We ran r²SCAN on Sr2Ta2O7 (space group Cmcm) and found that its cell volume per atom is 14.0 Å³ per atom. As measured, Sr2Ta2O7 (Cmc21) has a volume of 13.84 Å³/atom (diffraction).
We ran r²SCAN on Ti3CAs (space group Cmcm) and found that its cell volume per atom is 13.7 Å³ per atom.
When BaSrCeBiO6 (space group P-1) is calculated with r2SCAN+rVV10, the cell volume per atom is 16.2 Å³ per atom.
We ran r²SCAN on V2Mn3Ga (space group P-3m1, #164) and found that its cell volume per atom is 13.5 Å³ per atom.
When telluronevskite (Bi3TeSe2) is calculated with HSE, the cell volume per atom is 32.7 Å³ per atom.
We ran r²SCAN on Sc3Ni2In3 (space group P-62m, #189) and found that its cell volume per atom is 18.9 Å³ per atom.
We ran r2SCAN+U on NaMgVO4 (space group Pnma, #62) and found that its cell volume per atom is 11.8 Å³ per atom.
We ran r²SCAN on YMn2Ge2 (space group I4/mmm, #139) and found that its cell volume per atom is 18.1 Å³ per atom.